First-principles data

| Crystal | Space group | Case | Method | Remark | Result | experimental value |
|---|---|---|---|---|---|---|
| Mg2TeSe | R3m | - | r2SCAN+rVV10 | - | shear modulus μ 15 GPa; Young's modulus (Y) 40 GPa | - |
| LiCuGe(10-12) | P-6m2 | - | r2SCAN meta-GGA | - | surface formation energy 0.70 J/m^2 | - |
| Ca2BN2F | Pnma | - | r2SCAN meta-GGA | - | E_form -2.10 eV per atom | - |
| Y2SiSe | Cmcm | - | HSE06 hybrid DFT | - | calculated band gap Eg 0.00 eV | - |
| Hf2ZrN4(001) | Cmcm | - | r2SCAN+rVV10 | - | surface formation energy 1.89 J/m^2 | - |
| WMoO4 | Cmmm | - | r2SCAN+U | - | volume 11.8 Å³/atom | - |
| Y2Ir2Ge(001) | C2/c | - | r2SCAN meta-GGA | - | workfunction 3.21 eV | - |
| defect chalcopyrite CdGa2S4 | I-4 | - | HSE06 hybrid DFT | - | calculated Eg (direct) 3.37 eV | smallest direct gap 3.25 eV (thiogallate, 300 K, forbidden transition, optical) |
| SrIr2GaSi | P4/nmm | - | r2SCAN meta-GGA | - | K0 146 GPa | - |
| Co2N | Pnnm | - | r2SCAN meta-GGA | - | total magnetic moment per atom 0.00 μB per atom | - |
| D022-TiGa3 | - | - | r2SCAN meta-GGA | - | shear modulus μ 84 GPa; Young's modulus (Y) 202 GPa | - |
| Pb3Ti2O7 | I4/mmm | - | r2SCAN+rVV10 | - | E_form -2.32 eV per atom | - |
| InAsS3 | Cm | - | G0W0@r2SCAN (with r2SCAN's spin-orbit coupling added) | - | calculated smallest direct gap from G0W0 with spin-orbit coupling 2.04 eV; calculated Eg,dir − Eg (G0W0+SOC) 0.48 eV | - |
| VWO4 | Pbcn | - | r2SCAN+U | - | calculated band gap Eg 0.00 eV | - |
| Tl2Ag2GeTe4 | Fmm2 | - | HSE06 hybrid DFT | - | calculated Eg (direct) 0.79 eV | - |
| Co21In2B6(110) | Fm-3m | - | r2SCAN meta-GGA | - | surface formation energy 2.32 J/m^2 | - |
| Ag3Ni3TeO8 | C2/m | - | r2SCAN meta-GGA | the magnetic order is undecided | total magnetic moment per atom 0.08 μB per atom | - |
| RuRh | P-6m2 | - | r2SCAN meta-GGA | - | shear modulus μ 148 GPa; Young's modulus (Y) 384 GPa | - |
| LiTa3O8 | Pma2 | spin-restricted | r2SCANh | - | E_form -3.02 eV per atom | - |
| Ag3P11(11-1) | Cm | - | r2SCAN meta-GGA | may be polar | surface formation energy 0.49 J/m^2 | - |
| BaNi2Zn9 | I41/amd | - | r2SCAN meta-GGA | - | volume 15.8 Å³/atom | - |
| MnGe | P63/mmc | (11-23) surface | r2SCAN meta-GGA | - | workfunction 4.27 eV | - |
| CdZnS2(001) | P-4m2 | - | r2SCAN meta-GGA | - | surface formation energy 0.66 J/m^2 | - |
| Ta4NiGa(332) | P4/nbm | spin-restricted | r2SCAN meta-GGA | - | workfunction 4.31 eV | - |
| Gd2Sn2O7 | Fd-3m | - | r2SCAN meta-GGA | - | theoretical density 7.67 g/cm^3; signed distance to the hull of all other phases (positive above) -91 meV/atom; crystal binding energy relative to isolated atoms 5.93 eV per atom | - |
| kagome FeSn | P6/mmm | - | r2SCAN meta-GGA | - | shear modulus μ 53 GPa; Young's modulus (Y) 134 GPa | - |
| awaruite (FeNi3) | - | - | PBEsol+DMFT at 600 K with a fixed double counting, paramagnetic | - | calculated paramagnetic-phase band gap from dynamical mean-field theory 0.0 eV; largest DMFT instantaneous on-site magnetic moment (z component) 2.78 μB; largest long-lived local moment of the paramagnet along a single axis from dynamical mean-field theory 2.56 μB | - |
| Cu3AsS4 | I-42m | - | r2SCAN meta-GGA | - | E_form -0.29 eV per atom | Cu3AsS4 (enargite, Pmn21): formation enthalpy -179 kJ/mol (298.15 K) |
| Li2Ni3Zn4 | P-3m1 | - | DFT (PBEsol) | - | K0 115 GPa | - |
| Y3Ge7 | Cmmm | - | r2SCAN meta-GGA | - | E_form -0.53 eV per atom | - |
| HfNbSn | I4/mmm | - | r2SCAN meta-GGA | - | total magnetic moment per atom 0.00 μB per atom | - |
| SrMgF4 | Cmc21 | - | r2SCAN meta-GGA | - | volume 13.3 Å³/atom | SrMgF4 (P21): volume 13.20 Å³/atom (150 K, diffraction) |